Simulation summary

Ba2SnGeS4, ultrathin sheet | DFT (LDA) | ΔHf: -1.16 eV per atom
Nb3AsP2 (Cm), +2.25% biaxial strain in the (001) plane | DFT (PBE) | DOS within ~0.4 eV of EF: 0.304 states/eV per atom | elastic strain energy: 14.73 meV atom⁻¹ | mean in-plane stress σ∥ (positive = tensile): 6.427 GPa
PbI2 (lead iodide), ultrathin sheet | DFT (PBEsol) | E_vac − E_CBM: 3.87 eV
BaCaFe2O6 (No. 123), FM | DFT (PBEsol) | net magnetization: 0.69 Bohr magnetons per atom
Li4TiCO6 (No. 5), -1% biaxial strain parallel to (001) | DFT (PBEsol) | hole conductivity effective mass (directional harmonic mean): 2.019 m_0 | elastic strain energy: 0.783 meV atom⁻¹ | mean in-plane stress σ∥ (positive = tensile): -1.284 GPa
W3Mo2N5 (No. 8), -1% biaxial strain parallel to (100) | PET-OMat-S (machine-learned potential) | cell volume per atom: 10.2 Å³ per atom
TaGe (No. 194) | MACE-MPA-0 (machine-learned potential) | cell volume per atom: 21.8 Å³ per atom
rhombohedral BiFeO3 (R3c) | DFT (PBE) | unit cell dimension a: 5.619 Å | cell parameter along the c axis: 14.01 Å | D_calc: 8.134 g/cm3 | mean nearest-neighbour distance: 2.026 Å [experiment: a = 5.579, c = 13.869 Å (298 K, diffraction), density = 8.37 g/cm³]